Calculated properties

zinc blende CdS [F$\bar{4}$3m, #216], (110) facet, 8.4 Å thin film by HSE06@PBE -> calculated energy gap 2.49 eV; vs measured: bulk CdS (sphalerite, F-43m): band gap 2.4 eV
barium magnesium silicide (BaMgSi) [P4/nmm, #129], (100) facet, 9.2 Å thin film by DFT-PBEsol -> calculated energy gap 0.00 eV
MgHgZnTe3 [P3m1], (11-20) surface, 9.0 Å film by DFT-PBE -> calculated energy gap 1.61 eV
magnesium oxide (MgO) by PBEsol+D3(BJ) -> calculated energy gap 4.30 eV; vs measured: band gap 7.8 eV
3C-SiC [F-43m], (110) surface, 7.7 Å film, hydrogen-capped by GLLB-SC -> calculated energy gap 3.53 eV; vs measured: bulk SiC (cubic, F-43m): band gap 2.39 eV (300 K)
cubic ZrOS, (001) facet, 8.6 Å thin film by HSE06@PBE -> calculated energy gap 3.25 eV
In$_2$PAs [R3m, #160], (11$\bar{2}$0) facet, 8.6 Å thin film by hybrid DFT (HSE06) -> calculated energy gap 1.62 eV
orthorhombic SnSe [Pnma, #62], sheet, 1 layer thick by rev-vdW-DF2 (remark: doubtful: the k-points may have missed a band edge, or a crossing of bands) -> calculated energy gap 0.98 eV; vs measured: SnSe (alpha phase, Pnma): band gap 1.4 eV (few layers, film, 6 layers, 4.2 K, scanning tunneling spectroscopy)
SnSiO$_4$ [C2, #5] by hybrid DFT (HSE06) -> calculated energy gap 4.31 eV
tetragonal AgInS$_2$, (110) facet, 4.1 Å thin film by HSE06@PBE -> calculated energy gap 3.02 eV; vs measured: bulk AgInS2 (chalcopyrite, I-42d): band gap 1.9 eV
indium gallium sulfide (InGaS$_2$) [Pmn2$_1$, #31], (100) facet, 7.5 Å thin film by HSE06@PBE -> calculated energy gap 2.14 eV
calcium tantalum oxide (CaTa$_2$O$_6$) [P4$_2$/mnm, #136], (100) facet, 9.8 Å thin film by hybrid DFT (HSE06) -> calculated energy gap 4.39 eV; vs measured: bulk CaTa2O6 (phase not stated): band gap 4.0 eV